GLLB-SC predicts that vacancy-ordered double perovskite cesium chlorostannate in Fm-3m (+2.4% (001) biaxial strain) has a mean electron effective mass of 0.77 electron masses. LDA predicts that Mg2ZnCl6 in C2/m has a hole mass (harmonic mean over directions) of 1.498 m_e. PET-OMat-S (machine-learned potential) predicts that α2-Ti3Ga has an elastic constant C11 of -17.17 GPa, an elastic constant C12 of 273.7 GPa, an elastic constant C13 of 77.35 GPa, an elastic constant C33 of 192.1 GPa and an elastic constant C44 of 47.34 GPa. PBEsol predicts that PbSnSeTe in R3m has a volume of 30 Å³ per atom. HSE06@PBE gives a free-standing 2D crystal of WSeTe (ε_biax = +2.4% in plane) an electron affinity of 3.6 eV. MACE-MPA-0 (machine-learned potential) gives PdPtSbBi in P3m1 (remark: without LO-TO splitting) a highest zone-center phonon frequency of 164 cm⁻¹. LDA gives SrVO2Se in P4/mmm (constrained to the SrNbO2Se lattice) (remark: doubtful) a spin polarisation near the Fermi level of 63.34 % and a largest spin moment on one atom of 0.909 μB. r²SCAN predicts that AgCrSnO4 in Imma has a net magnetic moment of 0.0 μB per atom. MACE-MPA-0 (machine-learned potential) gives Mg4Ir10CoNiB4 in P4/m (-1.2% (001) biaxial strain) an energy relative to the unstrained cell of 4.030 meV/atom and a mean in-plane stress, positive in tension of -4.209 GPa. HSE06@PBE predicts that Al3PAs2 in P3m1 (+1% biaxial strain in the (11-20) plane) has a theoretical band gap of 2.0 eV. HSE06 gives cubic barium metatitanate in Pm-3m (under 4 GPa pressure) a theoretical band gap of 3.3 eV. Experiment gives BaTiO3 (Pm-3m) at ambient pressure a band gap of 3.41 eV (thermal gap from high-temperature equilibrium conductivity (above 600 C), conductivity minimum vs PO2). PBE gives PdIn2 in R3m a density of states within about 0.2 eV of the Fermi level of 0.422 states/eV per atom and a mean Fermi velocity of 7.570 10⁵ m/s. PBE+D3 gives Cd5SeTe4 in R3m a formation energy of -0.4 eV per atom. r²SCAN gives PdAu3 in I4/mmm ([001] axis strained uniaxially by +1.5%) a theoretical band gap of 0.0 eV. PBE predicts that HfTiN in Cmmm has a formation energy of -1.3 eV per atom. PBE predicts that ZrGeO4 in P21 has a mean electron effective mass of 0.53 electron masses. LDA predicts that NaGeI3 in R3m has a formation energy of -0.9 eV per atom. PET-OMAD-S (machine-learned potential) predicts that AlB2-type magnesium diboride in P6/mmm ([1-100] axis strained uniaxially by +3%) has a volume of 10 Å³ per atom. Experiment gives unstrained MgB2 (P6/mmm) a volume of 9.68 Å³/atom (diffraction). HSE06 gives cubic perovskite caesium lead bromide a theoretical band gap of 2.1 eV. SevenNet-l3i5 (machine-learned potential) predicts that LaBiSc2O6 in P3m1 has a formation energy of -2.8 eV per atom. PBEsol gives L12 Pt3Fe in Pm-3m a net magnetic moment of 1.1 μB per atom. As measured, Fe0.25Pt0.75 (alloy, Fm-3m) has a saturation moment per atom of 0.94 μB (4.2 K, magnetization). PBE gives ZrSiGe2 in Cm a volume of 20 Å³ per atom. PBEsol+D3(BJ) gives trigonal Te in P3121 (+2% biaxial strain in the (0001) plane, other dimensions held) (remark: without LO-TO splitting) a highest zone-center phonon frequency of 123 cm⁻¹. Experiment gives unstrained Te (P3221) a highest zone-centre phonon of 141 cm⁻¹ (Raman at room temperature). PBE0@PBE gives InGaAl2O6 in Cm a theoretical smallest direct gap of 5.324 eV.